- AuCsF6Zr (space group C2, No. 5): SCAN0 theoretical band gap 4.6 eV
- AuFePd2 (space group P4/mmm, No. 123): PET-OMat-S (machine-learned potential) shear modulus (Hill average) 44.11 GPa, Young's modulus (Hill average) 119.9 GPa, elastic constant C11 200.3 GPa, elastic constant C12 90.48 GPa, elastic constant C13 128.0 GPa, elastic constant C33 181.3 GPa
- In2Sb2S3Se3 (space group R3m), -1% biaxial strain in the (0001) plane: rVV10 (remark: without LO-TO splitting) top optical phonon 261 cm⁻¹
- CN2NbTa2 (space group Pm, No. 6): PET-OMat-S (machine-learned potential) volume 12 Å³ per atom
- GeTi3 (space group Pm-3m, No. 221): LDA (remark: doubtful: it includes the strain energy of another functional's geometry) energy of formation -0.4 eV per atom
- Li2Pb (space group Cmcm, No. 63): HSE06 theoretical band gap 0.0 eV
- BaOPoZn (space group P63mc, No. 186): PBEsol (remark: doubtful: two programs disagree under PBEsol) mean electronic relative permittivity 7.692, long-wavelength refractive index (mean over directions) 2.773
- CoCu2Se4Si (space group I-42m, No. 121): r²SCAN+rVV10 (remark: not the ground state) energy of formation -0.3 eV per atom
- AgAsCu2O4 (space group Pmn21, No. 31): MACE-MPA-0 (machine-learned potential) shear modulus (Hill average) 23.44 GPa, Young's modulus (Hill average) 63.41 GPa, Poisson's ratio (Hill average) 0.353, longitudinal speed of sound in a polycrystal 4.190 km/s, transverse speed of sound in a polycrystal 1.998 km/s, elastic Debye temperature 283.0 K
- C5Ti4 (space group I4/m, No. 87): MACE-MPA-0 (machine-learned potential) volume 11 Å³ per atom
- B4N3P (space group Cm, No. 8): r2SCAN shortest distance from N to its first shell of neighbours 1.560 Å, longest distance from N to its first shell of neighbours 1.695 Å
- TiZr2V (space group F-43m): LDA (remark: doubtful) Drude plasma energy (mean over directions) 5.088 eV, resistivity times mean free path, ρλ (mean over directions) 6.220 10⁻¹⁶ Ω m²
- AuCd (space group R-3m, No. 166): LDA (remark: doubtful) mean Fermi velocity 11.90 10⁵ m/s
- Al2PdV (space group P4/mmm, No. 123): r2SCAN density of states within about 0.2 eV of the Fermi level 0.627 states/eV per atom, mean Fermi velocity 3.559 10⁵ m/s, Drude plasma energy (mean over directions) 4.254 eV, Drude plasma energy (in the basal plane) 4.233 eV, Drude plasma energy (along c) 4.296 eV, resistivity times mean free path, ρλ (mean over directions) 11.60 10⁻¹⁶ Ω m²
- HfMoPtZr (space group P4mm, No. 99): HSE06 volume 18 Å³ per atom
- Pt4S3Se7Sn (space group P3m1, No. 156): GFN1-xTB (tight binding) volume 18 Å³ per atom
- Ga2MgSe2Te2 (space group C2, No. 5), under biaxial strain of -1% in the (100) plane: vdW-DF-cx theoretical smallest direct gap 1.498 eV
- CdCuHf (space group P4/nmm, No. 129): r²SCAN+SOC energy of formation 0.1 eV per atom
- Ta2O5 (space group Cmmm), at 6 GPa: B3PW91 theoretical band gap 3.9 eV [experimental value: Ta2O5 (phase not stated) at ambient pressure: band gap = 4.2 eV (300 K)]
- GaHgInTe4 (space group I-4, No. 82): M05-2X theoretical smallest direct gap 3.745 eV
- SrCaPt3Zn (space group R3m), +0.75% uniaxial strain along [1-100]: LDA volume 18 Å³ per atom
- K2ZrH6 (space group P-62m): HSE06 theoretical smallest direct gap 4.990 eV, hole mass (harmonic mean over directions) 2.279 m_e, shear modulus (Hill average) 24.13 GPa, Young's modulus (Hill average) 59.76 GPa, elastic constant C11 68.19 GPa, elastic constant C12 22.87 GPa
- Ag3Pd2 (space group R-3m, No. 166): PET-OMat-S (machine-learned potential) elastic constant C44 32.90 GPa, Poisson's ratio (Hill average) 0.345, longitudinal speed of sound in a polycrystal 3.961 km/s, transverse speed of sound in a polycrystal 1.927 km/s, elastic Debye temperature 252.5 K
- CaMg2N2 (space group P-3m1, No. 164), uniaxial strain ∥ [0001]: -0.75%: DD-RSH-CAM theoretical smallest direct gap 3.605 eV [experimental value: unstrained CaMg2N2 (trigonal P-3m1): band gap = 3.2 eV (powder, 300 K, diffuse reflectance)]
- RbHgScF6 (space group P312), -1.2% uniaxial strain along [11-20]: PET-OMat-S+D3(BJ) (machine-learned potential) energy relative to the unstrained cell 0.214 meV/atom, uniaxial stress, positive in tension -0.276 GPa
- In3Al4P7 (space group R3m), +3.6% uniaxial strain along [1-100], other dimensions held: r2SCAN (remark: without LO-TO splitting) top optical phonon 458 cm⁻¹
- Ag4Pt2GaSi (space group P-6m2): PBEsol bulk modulus 138 GPa
- AlSiP (space group R3m): r2SCAN lattice constant a 3.853 Å, lattice constant c 28.65 Å, density 2.327 g/cm³, mean distance to the nearest neighbour 2.335 Å
- Ge5S2SnTe4 (space group Cm, No. 8): HSE06 theoretical smallest direct gap 0.791 eV, hole mass (harmonic mean over directions) 0.197 m_e
- GeHfO4 (space group Cmmm, No. 65), under biaxial strain of +3% in the (001) plane: r2SCAN energy relative to the unstrained cell 23.37 meV/atom, mean in-plane stress, positive in tension 11.26 GPa
- Ni2O6PbSn (space group R3, No. 146): r2SCAN volume 11 Å³ per atom
- Cd2OSe (space group P3m1), at 1 GPa: PBEsol (remark: without LO-TO splitting) top optical phonon 411 cm⁻¹